compound  symmetry  case  theory  remark  net magnetic moment μ [μB per atom]  experimental value
Bi2MnTe4  R-3m, no. 166  -  LDA  -  0.71  -
RuFe  Pm-3m  (110) surface, 10.5 Å film  PBE  -  1.57  -
CuO  -  (101) film, about 8 Å thick, with Se for the outermost O  PBE  -  0.05  -
CoNi5Cu2  Pm  -  LDA  -  0.50  -
SrCaTiMnO6  Pmmm  -  r2SCAN  -  0.30  -
TaCrN2  Cm, no. 8  -  r2SCAN  not the ground state  0.73  -
CrVP2Se8  C2, no. 5  2D form, 2-layer-thick film  r²SCAN+rVV10  -  0.42  -
PtCo  R-3m, no. 166  (11-20) facet, 9.3 Å thick  rev-vdW-DF2  -  1.10  -
Mn3Si  Fm-3m  (110) surface, 8.0 Å film  r2SCAN  -  1.94  -
Al2NiMn  P4/mmm, no. 123  (110) facet, 7.8 Å thick  PBE  -  0.63  -
Mn3VO8  R-3m, no. 166  2D form, 2-layer-thick film  PBE+D3(BJ)  -  0.83  -
NdKTe2  R-3m, no. 166  -  r²SCAN+D4  -  0.75  -
NiFe4  Fmmm, no. 69  (010) facet, 6.0 Å thick  PBE  -  2.33  -
Co2BaAs2O8  R-3, no. 148  -  PBE  -  0.46  -
tetrataenite (FeNi)  -  -  PBE  -  1.62  Fe0.5Ni0.5 (alloy, Fm-3m): saturation moment per atom 1.69 μB (experimental value quoted from Swartzendruber et al.)
FeTiCl6  R3, no. 146  2D form, layer number N = 1  r²SCAN+rVV10  -  0.50  -